Computed values

Task: estimate the Buckingham (force field) result for the titanium oxide TiO2 (space group P3221) (-0.8% uniaxial strain along [1-100]).
Answer: volume 21.4 Å3/atom
Experiment gives unstrained TiO2 (P42/mnm) a volume of 10.38 Å³/atom (diffraction).

Task: estimate the PBEsol result for the cobalt nickel oxide CoNi3O4 (space group P2/m) (-0.75% uniaxial strain along [100]).
Answer: largest single-site spin moment (m_max) 2.295 μ_B, E_strain 0.302 meV atom⁻¹ and σ (uniaxial, tension positive) -1.167 GPa

Task: estimate the r2SCAN result for Cl2 I1 K3 (space group P-6m2) (at 8 GPa).
Answer: CBM effective mass 0.45 mₑ

Task: estimate the rSCAN result for Ge2 Si2 Ti3 Zr1 (space group Pmmm) (remark: doubtful: it includes the strain energy of another functional's geometry).
Answer: ΔHf -0.50 eV per atom